Rb3Al4SbBr12 in I23 by r2SCAN+rVV10 → density 3.60 g/cm³, cohesive energy 3.33 eV/atom
intermetallic ThPa3Co4Sn4 in R3m, no. 160 by DFT (r2SCAN) (remark: the magnetic order is undecided) → largest atomic moment 0.85 μB, magnetisation 0.03 T, size of the spin polarisation at Fermi level 33 %, lead of parallel spins over the best other order 0.0 meV per magnetic atom
1T-PtS2 in P-3m1, no. 164 by r2SCAN+D4, averaged at 300 K → mean hole mass 0.80 mₑ
RbBC7 in P-6m2, no. 187 by DFT (r2SCAN) → density 2.40 g/cm³, energy above competing phases -63 meV/atom, cohesive energy 6.82 eV/atom
UScC2 (uranium scandium carbide) in R-3m, no. 166 by DFT (r2SCAN) → density 8.81 g/cm³, cohesive energy 6.66 eV/atom, states at Fermi level 0.359 per eV per atom
LaSbO2I2 in Cm, no. 8 by hybrid DFT (HSE06) → calculated band gap 3.25 eV
BiNbO4 (bismuth niobium oxide) in C2/c, no. 15 by r2SCAN+rVV10 → volume 13.0 Å³ per atom; vs experiment: BiNbO4 (P-1): volume 13.55 Å³/atom (diffraction)
intermetallic Pt4Ag4Cd in I4/mmm, no. 139 by DFT (PBE) → magnetic moment 0.00 μB per atom
AgTaS2 (silver tantalum sulfide) in P-6m2, no. 187 by DFT (r2SCAN) → volume 18.9 Å³ per atom
Cu2SiTe2S in Cc, no. 9 by r2SCAN+rVV10 → magnetic moment 0.00 μB per atom
Li2TlO(OH) in Amm2, no. 38 by rev-vdW-DF2 → formation energy -1.44 eV per atom
intermetallic Co2ZrIn in Fm-3m, no. 225 by DFT (r2SCAN) → volume 15.6 Å³ per atom
Cs2TeO4 in P4_122, no. 91 by DFT (r2SCAN) → volume 21.7 Å³ per atom
Ga2AsSeI in Pmn2_1, no. 31 by DFT (r2SCAN) → electron effective mass 0.18 electron masses
β-SnSe by HSE06 with spin-orbit coupling → calculated band gap 0.53 eV; vs experiment: SnSe (orthorhombic (GeS-type, Pnma)): band gap 0.99 eV (single crystal, 20 K, x-polarised optical absorption)
MgIn2SnP4 in I-4 by r2SCAN+rVV10 → magnetic moment 0.00 μB per atom